Calculated properties

BiO2 in P2/c by r²SCAN → total magnetic moment per atom 0.0 Bohr magnetons per atom
Hf3InPbB4 in P3m1 by r²SCAN → total magnetic moment per atom 0.0 Bohr magnetons per atom
BiLaO2I2(113) surface in #99 by r²SCAN+D4 → surface energy per unit area 0.5 J m-2
Zn2NBr in #62 by HSE → calculated E_g (direct) 3.31 eV, calculated band gap with SOC 3.27 eV, density 5.07 g cm⁻³, E_hull (compound itself excluded from the hull) -62 meV per atom; vs observed: Zn2NBr (Pna21): band gap = 3.28 eV
CaAgZnAs2 in P3m1 by r²SCAN → shear modulus G 24 GPa, Young's modulus 63 GPa
PbPt2Te in #59 by r²SCAN → total magnetic moment per atom 0.0 Bohr magnetons per atom
Ag2CoO2 in R-3m by r²SCAN+U+rVV10 → volume 11 Å^3/atom
Cd23PtSe24 in C2/m, (20-1) surface by r²SCAN (remark: perhaps lowered by a distortion) → surface energy per unit area 0.4 J m-2